According to PET-OMat-S (machine-learned potential), Zn<sub>2</sub>Al<sub>7</sub> (P-31m, No. 162) has a volume of 16.2 Å³/atom. At the DFT-LDA level, YSc<sub>2</sub>InN (P4/mmm, No. 123) shows a volume of 18.2 Å³/atom. At the DFT (PBEsol) level, CaMg3Se4 (Cm) (at 3 GPa) shows a volume of 24.5 Å³/atom. At the r2SCAN meta-GGA level, Ag<sub>3</sub>Al<sub>5</sub> (P-6m2, No. 187) shows a volume of 16.4 Å³/atom. At the HISS+SOC level, V<sub>5</sub>Ru (Cmmm, No. 65) shows a volume of 12.9 Å³/atom. According to MACE-MPA-0 (machine-learned potential), BaRh<sub>2</sub>B<sub>2</sub> (I4/mmm, No. 139) has a volume of 18.1 Å³/atom. Measurements on it find a volume of 17.24 Å³/atom (diffraction). According to PET-OMat-S (machine-learned potential), In5As2Sb3 (Imm2) (-3% biaxial strain in the (001) plane) has a volume of 32.7 Å³/atom. At the PET-OMAD-S+D3(BJ) (machine-learned potential) level, Ba3Mg2As4 (C2/m) (at 6 GPa) shows a volume of 24.7 Å³/atom. According to MS-PBEl, GaAl<sub>3</sub>N<sub>3</sub>As (Pm, No. 6) has a volume of 13.4 Å³/atom. At the PET-MAD-S 1.6+D3(BJ) (machine-learned potential) level, ordered AlAs<sub>0.6</sub>Sb<sub>0.4</sub> (R3m, No. 160) shows a volume of 25.1 Å³/atom. According to OFR2, PbZnCd<sub>2</sub>Se<sub>2</sub>Te<sub>2</sub> (Cm, No. 8) has a volume of 30.1 Å³/atom. At the MACE-MPA-0 (machine-learned potential) level, CoCu<sub>2</sub>SiSe<sub>4</sub> (I-42m, No. 121) (remark: not the ground state) shows a volume of 21.1 Å³/atom. At the BEEF-vdW level, Cs<sub>2</sub>AgAuTe<sub>2</sub> (P-6m2, No. 187) (uniaxial strain ∥ [0001]: -0.5%) shows a volume of 39.8 Å³/atom. According to optB88-vdW, In<sub>5</sub>GaAsPSb<sub>4</sub> (Cm, No. 8) has a volume of 32.9 Å³/atom. At the N12 level, B3PAsSb (P3m1) shows a volume of 14.1 Å³/atom. At the optB88-vdW level, ZrMoS<sub>4</sub> (Pmmn, No. 59) (uniaxial strain ∥ [100]: +3.6%) shows a volume of 20.4 Å³/atom. According to HSE06 hybrid DFT, Sr2Bi3 (Immm) has a volume of 35.5 Å³/atom. Measurements on Sr2Bi3 (Pnna) find a volume of 35.03 Å³/atom (diffraction). At the TM level, BaAu<sub>2</sub>Te<sub>2</sub> (I4/mmm, No. 139) shows a volume of 27.4 Å³/atom. According to PET-OMat-S (machine-learned potential), YZn<sub>2</sub>AlSi (Imm2, No. 44) has a volume of 17.9 Å³/atom. According to rVV10, NbSe2 (R-3m) has a volume of 23.1 Å³/atom. When NbSe2 (P-6m2) is measured, the volume is 21.56 Å³/atom (diffraction). According to PET-OMat-S (machine-learned potential), Ta<sub>3</sub>CuZn<sub>2</sub> (P4/mmm, No. 123) has a volume of 15.8 Å³/atom. At the HSE06 hybrid DFT level, SrZn<sub>2</sub>P<sub>2</sub> (I4/mmm, No. 139) shows a volume of 20.2 Å³/atom. At the DFT (PBEsol) level, SrHfV<sub>2</sub>O<sub>8</sub> (P-3m1, No. 164) shows a volume of 15.4 Å³/atom. At the DFT-LDA level, Mg<sub>3</sub>ScAg<sub>4</sub> (P4/mmm, No. 123) shows a volume of 17.5 Å³/atom. According to MS-PBEl, cubic SrFeO<sub>3</sub> has a volume of 11.5 Å³/atom. According to rVV10, ordered GeS<sub>0.5</sub>Te<sub>1.5</sub> (Cm, No. 8) (under biaxial strain of -0.8% in the (001) plane) has a volume of 32.5 Å³/atom. According to DFT (PBEsol), SrCO<sub>3</sub> (C2/m, No. 12) has a volume of 13.3 Å³/atom. As measured, SrCO3 (Pnma) has a volume of 12.95 Å³/atom (diffraction). At the HSE06 hybrid DFT level, SrPb<sub>3</sub>S<sub>4</sub> (R-3m, No. 166) (uniaxial strain ∥ [1-100]: -0.5%) shows a volume of 26.8 Å³/atom. According to PET-OMat-S (machine-learned potential), Ti4Pd3PtGe4 (P-43m) has a volume of 17.7 Å³/atom. According to optPBE-vdW, Hf<sub>2</sub>Cr<sub>3</sub>Mn (R-3m, No. 166) has a volume of 14.6 Å³/atom. According to HSE06 hybrid DFT, MnNi<sub>2</sub>Pt<sub>9</sub> (P-3m1, No. 164) (remark: doubtful) has a volume of 14.7 Å³/atom. According to r2SCAN meta-GGA, Zr<sub>6</sub>InGa<sub>2</sub>N<sub>3</sub> (C2/m, No. 12) has a volume of 16.6 Å³/atom.